| Formula | Symmetry | Case | measured | Method | Remark | Result |
|---|---|---|---|---|---|---|
| Li₃Sn | No. 225 | at 3 GPa | - | DFT-LDA | - | mean density of states in a window of roughly ±0.2 eV centred on EF 0.284 states/eV per atom; average band velocity magnitude at EF 8.809 10⁵ m/s |
| Pb5SSe4 | I4/mmm | - | - | MACE-MPA-0 (machine-learned potential) | - | lowest zone-center optical phonon frequency (negative if imaginary) -51.28 1/cm |
| B2 ruthenium aluminide | - | -3.6% uniaxial strain along [001] | unstrained RuAl (Pm-3m): resistivity 14.3 μΩ cm (polycrystal, 300 K, van der Pauw) | GGA-PBEsol | - | intrinsic resistivity at 300 K 6.3 μΩ-cm |
| CuInGa4O8 | F-43m | - | - | BEEF-vdW | - | mean density of states in a window of roughly ±0.4 eV centred on EF 0.499 states/eV per atom; largest local spin magnetic moment μ_spin 0.067 μB |
| FrCuO2 | Cmcm | - | - | mTASK | doubtful | harmonic average of the effective mass of holes over crystal directions 3.859 m0 |
| Co₄PtNi | No. 191 | at 12 GPa | - | GGA-PBEsol | - | calculated Eg 0.00 eV |
| ScIn3Se6 | R3 | - | - | HSE06 hybrid DFT | - | calculated Eg 1.25 eV |
| Ca₃Zn₂P₄ | No. 12 | - | - | GGA-PBEsol | - | V/N 19.6 Å³/atom |